We ran mBJ on ordered Ga0.2Al0.8N (I4/m) (-1.5% uniaxial strain along [100]) and found that its theoretical smallest direct gap is 5.170 eV.
We ran mBEEF on C2As2O6S2 (C2/c) (at 6 GPa) and found that its theoretical smallest direct gap is 2.159 eV.
We ran DFT-HSE06 on YbTaO4 (I41/amd) (remark: 4f levels left out) and found that its theoretical smallest direct gap is 5.987 eV, its shear modulus (Hill average) is 27.41 GPa, its Young's modulus (Hill average) is 77.46 GPa, its elastic constant C11 is 258.6 GPa, its elastic constant C12 is 91.94 GPa and its elastic constant C13 is 91.20 GPa.
We ran DFT-HSE06 on CsCoS2 (R3m) (on the lattice of CsIrS2) and found that its theoretical smallest direct gap is 1.970 eV and its hole mass (harmonic mean over directions) is 1.364 m_e.
When Cd2HgMgTe4 (Cm) is calculated with DFT-HSE06, the theoretical smallest direct gap is 1.326 eV and the hole mass (harmonic mean over directions) is 0.230 m_e.
We ran evGW@r²SCAN on ordered Ge1.5Si1.5N4 (R3) (+3% uniaxial strain along [0001]) and found that its theoretical smallest direct gap is 5.317 eV.
We ran r²SCAN50 on Bi3SbSe2Te4 (Pm) (+2% biaxial strain in the (010) plane, other dimensions held) and found that its theoretical smallest direct gap is 2.373 eV.
We ran DFT-HSE06 on Zn3InAlSe6 (R3) (+1.5% biaxial strain in the (0001) plane) and found that its theoretical smallest direct gap is 2.239 eV, its median energy of the optical transitions is 6.424 eV, its energy relative to the unstrained cell is 2.854 meV/atom and its mean in-plane stress, positive in tension is 1.260 GPa.
We ran DFT (LDA) on SnC2N2Te2 (P-1) and found that its theoretical smallest direct gap is 1.709 eV.
When α-tetrathiafulvalene (C6H4S4) (P21/c) (at 1.5 GPa) is calculated with HSE06+D3(BJ), the theoretical smallest direct gap is 1.980 eV and the hole mass (harmonic mean over directions) is 1.711 m_e.
When FeGa3 (P42/mnm) (+1.5% uniaxial strain along [100]) is calculated with DFT-HSE06, the theoretical smallest direct gap is 1.536 eV, the energy relative to the unstrained cell is 1.720 meV/atom and the uniaxial stress, positive in tension is 2.733 GPa.
When ordered ScSbSe1.5Te1.5 (Pm) (at 1 GPa) is calculated with HSEsol, the theoretical smallest direct gap is 0.693 eV.
We ran DFT-HSE06 on Mg4HgPbSe4Te2 (Cm) (+1.5% biaxial strain in the (010) plane) and found that its theoretical smallest direct gap is 1.987 eV, its energy relative to the unstrained cell is 1.734 meV/atom and its mean in-plane stress, positive in tension is 0.719 GPa.
We ran GW (G0W0 from r²SCAN) on C46H54Si2 (P-1) and found that its theoretical smallest direct gap is 2.620 eV.
We ran DFT-HSE06 on Y2Se3 (Ia-3) and found that its theoretical smallest direct gap is 2.723 eV.
When MgCdZnPbS4 (I-4) (on the lattice of MgCdZnHgS4) is calculated with DFT-HSE06, the theoretical smallest direct gap is 2.955 eV.
When CH6N3O4Re (P-1) (at 4 GPa) is calculated with HSE06+D3(BJ), the theoretical smallest direct gap is 4.501 eV and the median energy of the optical transitions is 9.525 eV.
When ordered Ba1.5Sr0.5MgSi2O7 (Cm) (+3% uniaxial strain along [010]) is calculated with DFT-HSE06, the theoretical smallest direct gap is 6.270 eV, the energy relative to the unstrained cell is 5.311 meV/atom and the uniaxial stress, positive in tension is 4.023 GPa.
Measurements on PbSe0.5Te0.5 (alloy, Fm-3m) find a band gap of 0.3 eV (300 K, optical gap). When ordered PbSe0.5Te0.5 (Cm) is calculated with r²SCAN+rVV10, the theoretical smallest direct gap is 1.101 eV.
We ran DFT-HSE06 on ordered Mg0.25Cd0.5Zn0.25S (P-42m) and found that its theoretical smallest direct gap is 2.846 eV and its hole mass (harmonic mean over directions) is 0.478 m_e.
When Ca3Mg6Sb2PAs3 (P31m) is calculated with BEEF-vdW, the theoretical smallest direct gap is 1.442 eV.
When Cu6TiWSe8 (F-43m) is calculated with TPSSh, the theoretical smallest direct gap is 1.575 eV.
We ran WC on SrHgF4 (Cmcm) and found that its theoretical smallest direct gap is 1.731 eV.
When C18H12N2O2 (C2) (at 6 GPa) is calculated with HSE06+D3(BJ), the theoretical smallest direct gap is 3.463 eV.